Simulation summary

formula	symmetry	case	observed	theory	result
trigonal CdHg3Zn4Se8 (cadmium mercury zinc selenide)	#156	-	-	Stillinger-Weber (force field)	Voigt–Reuss–Hill shear modulus 24.49 GPa; Young's modulus (Voigt–Reuss–Hill average) 64.60 GPa; elastic constant C11 103.0 GPa; elastic constant C12 46.18 GPa; elastic constant C13 37.67 GPa; elastic constant C33 88.96 GPa
Cs2PtI6	Fm-3m	+1.5% biaxial strain in the (111) plane	unstrained Cs2PtI6 (Fm-3m): volume = 38.59 Å³/atom (diffraction)	r2SCAN meta-GGA	cell volume per atom 44.0 Å^3/atom